Calculated properties

compound  space group  case  theory  remark  result  expt.
Ta5Ti3  P4/mmm  -  PET-OMAD-S (machine-learned potential)  -  volume 17.1 Å³/atom  -
UCo2Ni2In  Imm2, no. 44  -  r2SCAN+rVV10  -  density of states within about 0.4 eV of the Fermi level 0.981 states/eV per atom  -
Mg2LaAs2  P-3m1, no. 164  +4.5% equibiaxial strain in (0001)  HSE  -  density of states within about 0.2 eV of the Fermi level 0.358 states/eV per atom  -
Cu4Ge2Se3S3  Pmm2, no. 25  Pmm2 ordered phase, 56% dissimilar pairs  HSE  doubtful  theoretical smallest direct gap 0.259 eV  -
monoclinic FeNbO4  P2/c, no. 13  +2% (001) biaxial strain, out-of-plane dimension fixed  MACE-MPA-0 (machine-learned potential)  -  energy relative to the unstrained cell 10.90 meV/atom; mean in-plane stress, positive in tension 7.317 GPa  -
rhombohedral BiFeO3  -  +2% equibiaxial strain in (11-20)  r²SCAN  -  mean electron mass 4.66 m_e  -
CoMn2NbO6  P1  -  GGA-PBEsol  without LO-TO splitting  top optical phonon 643 cm-1  -
FeTi2Si2  Immm  -  TM  -  density of states within about 0.2 eV of the Fermi level 0.721 states/eV per atom  -
Sc6In2BN  P4/mmm  -  GGA-PBEsol  -  energy of formation -0.84 eV/atom  -
SnGe4C  Cm, no. 8  -  LAK  -  density of states within about 0.2 eV of the Fermi level 0.083 states/eV per atom  -
C2H8ClNOSi  P-1  -  r2SCAN+rVV10  -  energy of formation -0.36 eV/atom  -
Sr2HfNiO6  P4/mmm  P4/mmm order with 67% unlike pairs  r²SCAN  -  density of states within about 0.4 eV of the Fermi level 0.511 states/eV per atom; energy relative to the Fm-3m order 36.24 meV/atom  -
Mg4HgPbSe4Te2  Cm, no. 8  -  HSE  -  theoretical band gap 1.70 eV  -
SbTeSe4  C2/c, no. 15  -  PET-MAD-S 1.6 (machine-learned potential)  doubtful: it includes the strain energy of another functional's geometry  energy relative to the P2/m order -0.636 meV/atom  -
Zn4Cd6SeSTe8  P1, no. 1  +0.5% equibiaxial strain in (001)  HSE  -  theoretical smallest direct gap 1.640 eV  -
V12PbAs3  Fm-3, no. 202  -  PET-MAD-S 1.6 (machine-learned potential)  without LO-TO splitting  top optical phonon 298 cm-1  -
CGe8Si3  P3m1, no. 156  -  GFN1-xTB (tight binding)  without LO-TO splitting  top optical phonon 518 cm-1  -
ordered Sn0.1Ge0.3Si0.6  Imm2, no. 44  [001]–[010] shear strain: +1.5%  HSE  -  theoretical smallest direct gap 0.706 eV; energy relative to the unstrained cell 1.063 meV/atom; shear stress 1.046 GPa  -
CuCoP2O7  C2, no. 5  -  GGA-PBEsol  -  volume 10.6 Å³/atom  CuCoP2O7 (P1): volume = 10.79 Å³/atom (293 K, diffraction)
InTaO4  Cmcm  -1.6% biaxial strain in the (001) plane  r²SCAN  -  mean electron mass 0.57 m_e  -
chalcopyrite CuAlTe2  -  -  r²SCAN  -  hole mass (harmonic mean over directions) 0.324 m_e  -
CdZrO3  Pnma, no. 62  -  B3PW91  -  theoretical smallest direct gap 4.512 eV  -
In3PAsSb  Pm  -2% biaxial strain in the (001) plane  r²SCAN  -  volume 28.8 Å³/atom  -
SnSi2O6  C222, no. 21  at a pressure of 5 GPa  r²SCAN  -  theoretical band gap 4.07 eV  -
V2Au2Al3Ga  Fmmm, no. 69  -  PET-MAD-S 1.6 (machine-learned potential)  -  shear modulus (Hill average) 70.94 GPa; Young's modulus (Hill average) 183.2 GPa; Poisson's ratio (Hill average) 0.291; longitudinal speed of sound in a polycrystal 5.154 km/s; transverse speed of sound in a polycrystal 2.797 km/s; elastic Debye temperature 378.4 K  -
PbHg2Se2Te  P3m1, no. 156  -  LDA  -  energy of formation -0.22 eV/atom  -
YMn2P2  I4/mmm, no. 139  -  PBEsol+DMFT  -  theoretical band gap 0.00 eV  -
Mg2PbHg4Te7  R3m, no. 160  -  PET-OMat-S (machine-learned potential)  -  volume 37.7 Å³/atom  -
YGaO3  P4mm, no. 99  -  TASK  doubtful  hole mass (harmonic mean over directions) 1.005 m_e  -
CSi5  R32, no. 155  -  HSE  -  theoretical band gap 0.89 eV  -
BaHfP2  P4/nmm, no. 129  -  HSE  -  density of states within about 0.2 eV of the Fermi level 0.057 states/eV per atom  -
BaCu2O4  I41/a, no. 88  -  HSE12s  -  theoretical band gap 2.32 eV  -